HSE06@PBE run on ordered InTe0.25Se0.625S0.125, isolated sheet, uniaxial ΔL/L0 = +3% along the in-plane direction orthogonal to a shortest lattice vector finished: theoretical bandgap = 2.01 eV
Tersoff (force field) run on 4H-carborundum (P6_3mc, no. 186), +4.5% biaxial strain parallel to (0001) finished: atomic volume = 11.2 Å³/atom; vs experiment: unstrained SiC (R3m): volume 10.34 Å³/atom (diffraction)
r²SCAN+rVV10 run on PtCoGe (F-43m, no. 216) finished: electronic density of states near the Fermi level (within about 0.2 eV) = 0.484 states/eV per atom, average electron speed at the Fermi level = 5.964 10⁵ m/s
DFT (PBEsol) run on YSc4N5 (R-3m, no. 166), -0.8% biaxial strain parallel to (10-10) finished: (10-10) out-of-plane strain = 0.403 %